NaCl-type InAs by r2SCAN meta-GGA => near-Fermi-level density of states (DOS, window half-width ≈ 0.2 eV) 0.543 states/eV per atom, mean Fermi velocity ⟨v$_{F}$⟩ 7.956 10⁵ m/s, G$_{H}$ 32.98 GPa, E$_{VRH}$ 85.88 GPa, c$_{12}$ 33.87 GPa, c$_{44}$ 22.27 GPa; vs observed: InAs (F-43m): shear modulus = 29.5 GPa (isotropic average of measured elastic constants), Young's modulus = 76 GPa (polycrystal)
TiNb in Pmm2 by DFT (PBEsol) => near-Fermi-level density of states (DOS, window half-width ≈ 0.2 eV) 1.791 states/eV per atom
Mg-Cd-Ga compound MgCd$_{3}$Ga$_{5}$ in No. 42 by HSE06 hybrid DFT => near-Fermi-level density of states (DOS, window half-width ≈ 0.2 eV) 0.327 states/eV per atom
Ti$_{4}$GeC$_{2}$Se in No. 187 by r2SCAN meta-GGA => near-Fermi-level density of states (DOS, window half-width ≈ 0.2 eV) 0.401 states/eV per atom